DFT results

With r2SCAN+rVV10 shifted to the HSE06 gap, we obtain for monoclinic Sr₂LaPaAs₄ (P2/m) a principal refractive index at 589 nm (39° from a) of 3.25, a n(589 nm) at 19° from c of 3.36 and a b-axis refractive index at 589 nm of 3.77.
Calculations on orthorhombic VRu₂Ir (Ama2) with HSE06 yield a theoretical bandgap of 0.00 eV.
In the lab, MgGeO3 (R-3) shows a bulk modulus of 180 GPa (single crystal, high-pressure single-crystal X-ray diffraction). Calculations on ilmenite-type magnesium metagermanate with r2SCAN yield a compression modulus of 188 GPa.
Calculations on rhombohedral Rb₂HgZrCl₆ (R3̄) with r2SCAN+rVV10 yield a mn* parallel to the (001) plane of 2.6 mₑ and an electron effective mass along [001] of 5.0 mₑ.